Computed values

Q: What does r²SCAN give for ZnSi3ON4 in C2/m (temperature: 300, grain: 20)?
A: The lattice thermal conductivity κ_L in the c direction at 300 K from the phonon BTE with the r2SCAN functional is 28.82 W/(m K).

Q: What does r²SCAN give for hexagonal ordered W₀.₅Mo₀.₅N₂ in P6̄m2, hexagonal (temperature: 300)?
A: The lattice thermal conductivity κ_L in the c direction at 300 K from the phonon BTE with the r2SCAN functional is 96.63 W/(m K) and the lattice thermal conductivity enhancement on isotopic purification at 300 K (r2SCAN) is 31.5 %.

Q: What does r²SCAN give for tetragonal Ga₂IrZn in P4₂nm, tetragonal (temperature: 300)?
A: The lattice thermal conductivity κ_L in the c direction at 300 K from the phonon BTE with the r2SCAN functional is 3.45 W/(m K).

Task: estimate the r²SCAN result for tetragonal Ga₂GeN₄Zn in I4̄2m, tetragonal (temperature: 300).
Answer: lattice thermal conductivity κ_L in the c direction at 300 K from the phonon BTE with the r2SCAN functional 91.82 W/(m K)

Q: What does r²SCAN give for trigonal Ga₃In₄N₇ in P3₁, trigonal (temperature: 300)?
A: The lattice thermal conductivity κ_L in the c direction at 300 K from the phonon BTE with the r2SCAN functional is 37.81 W/(m K).

Task: estimate the r²SCAN result for orthorhombic AlSbTe in Pnma, orthorhombic (temperature: 300).
Answer: lattice thermal conductivity κ_L in the c direction at 300 K from the phonon BTE with the r2SCAN functional 2.60 W/(m K)

Task: estimate the r2SCAN+rVV10 result for Sn5TeS4 in Cc (temperature: 300).
Answer: lattice thermal conductivity κ_L in the c direction at 300 K from the phonon BTE with the r2SCAN functional 1.70 W/(m K)

Q: What does r²SCAN give for orthorhombic N₂Si₂Sn in Cmc2₁, orthorhombic (temperature: 300)?
A: The lattice thermal conductivity κ_L in the c direction at 300 K from the phonon BTE with the r2SCAN functional is 62.73 W/(m K).

Q: What does r2SCAN+rVV10 give for MgPo in R-3m (temperature: 300)?
A: The lattice thermal conductivity κ_L in the c direction at 300 K from the phonon BTE with the r2SCAN functional is 1.86 W/(m K).

Task: estimate the r²SCAN result for trigonal GeMgO₆Te in P312, trigonal (temperature: 300, grain: 20).
Answer: lattice thermal conductivity κ_L in the c direction at 300 K from the phonon BTE with the r2SCAN functional 30.74 W/(m K)

Q: What does r²SCAN give for monoclinic CsHgSbTe₃ in Cc, monoclinic (temperature: 300)?
A: The lattice thermal conductivity κ_L in the c direction at 300 K from the phonon BTE with the r2SCAN functional is 0.42 W/(m K).

Q: What does r²SCAN give for tetragonal Al₄As₂GeSe in I4̄, tetragonal (temperature: 300)?
A: The lattice thermal conductivity κ_L in the c direction at 300 K from the phonon BTE with the r2SCAN functional is 34.87 W/(m K) and the lattice thermal conductivity enhancement on isotopic purification at 300 K (r2SCAN) is 4.6 %.

Task: estimate the r²SCAN result for cubic Be₃O₁₃Si₃Zn₄ in P4̄3n, cubic (temperature: 300).
Answer: lattice thermal conductivity κ_L in the c direction at 300 K from the phonon BTE with the r2SCAN functional 18.71 W/(m K) and ratio of lattice thermal conductivity to coefficient of linear thermal expansion at 300 K (r2SCAN) 4.89 MW/m

Q: What does r²SCAN give for monoclinic BaCd₂Li₂NaSb₄Y in P2₁/m, monoclinic (temperature: 300)?
A: The lattice thermal conductivity κ_L in the c direction at 300 K from the phonon BTE with the r2SCAN functional is 0.81 W/(m K).

Task: estimate the r2SCAN+rVV10 result for tetragonal ordered Hg₀.₅Zn₀.₅Te in I4̄2d, tetragonal (temperature: 300).
Answer: lattice thermal conductivity κ_L in the c direction at 300 K from the phonon BTE with the r2SCAN functional 1.12 W/(m K)

Q: What does r²SCAN give for cubic Ru₂SiZr in Fm3̄m, cubic (temperature: 300)?
A: The lattice thermal conductivity κ_L in the c direction at 300 K from the phonon BTE with the r2SCAN functional is 16.15 W/(m K).

Task: estimate the r²SCAN result for Ti2Ni2GeSi in P-4m2 (temperature: 300).
Answer: lattice thermal conductivity κ_L in the c direction at 300 K from the phonon BTE with the r2SCAN functional 24.13 W/(m K) and lattice thermal conductivity enhancement on isotopic purification at 300 K (r2SCAN) 12.0 %

Q: What does r2SCAN+rVV10 give for orthorhombic In₄LiP₃STe in Imm2, orthorhombic (temperature: 300)?
A: The lattice thermal conductivity κ_L in the c direction at 300 K from the phonon BTE with the r2SCAN functional is 3.61 W/(m K).

Measurements on InAs (zincblende, F-43m) find a thermal conductivity of 27 W/(m K) (298 K).
Task: estimate the r2SCAN+rVV10 result for InAs in Pbam (temperature: 300, grain: 50).
Answer: lattice thermal conductivity κ_L in the c direction at 300 K from the phonon BTE with the r2SCAN functional 12.33 W/(m K) and fraction of lattice thermal conductivity κ_L retained in 50 nm grains at 300 K in r2SCAN with van der Waals interactions 34 %

Task: estimate the r2SCAN+rVV10 result for chalcopyrite As₂MgSn in I4̄2d, tetragonal (temperature: 300).
Answer: lattice thermal conductivity κ_L in the c direction at 300 K from the phonon BTE with the r2SCAN functional 13.36 W/(m K)

Measurements on SiC (6H, P63mc) find a thermal conductivity of 273 W/(m K) (single crystal, along c, 300 K, semi-insulating).
Task: estimate the r²SCAN result for SiC in R-3m (temperature: 300, grain: 20).
Answer: lattice thermal conductivity κ_L in the c direction at 300 K from the phonon BTE with the r2SCAN functional 232.62 W/(m K)

Task: estimate the r²SCAN result for ScSbO4 in Cmmm (temperature: 300).
Answer: lattice thermal conductivity κ_L in the c direction at 300 K from the phonon BTE with the r2SCAN functional 52.52 W/(m K)

Task: estimate the r²SCAN result for tetragonal AgCdLiSe₄Sn in I4̄, tetragonal (temperature: 300).
Answer: lattice thermal conductivity κ_L in the c direction at 300 K from the phonon BTE with the r2SCAN functional 1.12 W/(m K)

As measured, BAs (F-43m) has a thermal conductivity of 1000 W/(m K).
Task: estimate the r²SCAN result for w-boron arsenide (temperature: 300).
Answer: lattice thermal conductivity κ_L in the c direction at 300 K from the phonon BTE with the r2SCAN functional 885.63 W/(m K)

Task: estimate the r²SCAN result for tetragonal ordered BeSe₀.₅S₀.₅ in P4̄m2, tetragonal (temperature: 300, grain: 100).
Answer: lattice thermal conductivity κ_L in the c direction at 300 K from the phonon BTE with the r2SCAN functional 62.09 W/(m K)

Task: estimate the r²SCAN result for rhombohedral Al₄C₄Hf in R3̄m, rhombohedral (temperature: 300).
Answer: lattice thermal conductivity κ_L in the c direction at 300 K from the phonon BTE with the r2SCAN functional 8.56 W/(m K)

In experiments on CdTe (F-43m), the thermal conductivity is 5.222 W/(m K) (295 K, photopyroelectric diffusivity and effusivity).
Task: estimate the r2SCAN+rVV10 result for CdTe (cadmium telluride) (temperature: 300, grain: 50).
Answer: lattice thermal conductivity κ_L in the c direction at 300 K from the phonon BTE with the r2SCAN functional 5.50 W/(m K) and fraction of lattice thermal conductivity κ_L retained in 50 nm grains at 300 K in r2SCAN with van der Waals interactions 35 %

Q: What does r2SCAN+rVV10 give for orthorhombic BiIrSe₃ in Pnma, orthorhombic (temperature: 300)?
A: The lattice thermal conductivity κ_L in the c direction at 300 K from the phonon BTE with the r2SCAN functional is 1.93 W/(m K).

Task: estimate the r²SCAN result for rhombohedral MgO₃Pt in R3̄, rhombohedral (temperature: 300).
Answer: lattice thermal conductivity κ_L in the c direction at 300 K from the phonon BTE with the r2SCAN functional 13.77 W/(m K)

Task: estimate the r2SCAN+rVV10 result for tetragonal CaPb₄Se₅ in I4/mmm, tetragonal (temperature: 300).
Answer: lattice thermal conductivity κ_L in the c direction at 300 K from the phonon BTE with the r2SCAN functional 1.12 W/(m K)

Q: What does r²SCAN give for hexagonal NaSe₂Ta in P6₃/mmc, hexagonal (temperature: 300)?
A: The lattice thermal conductivity κ_L in the c direction at 300 K from the phonon BTE with the r2SCAN functional is 3.19 W/(m K).

Q: What does r²SCAN give for double perovskite strontium aluminum tantalate in Fm3̄m, cubic (temperature: 300)?
A: The lattice thermal conductivity κ_L in the c direction at 300 K from the phonon BTE with the r2SCAN functional is 9.20 W/(m K).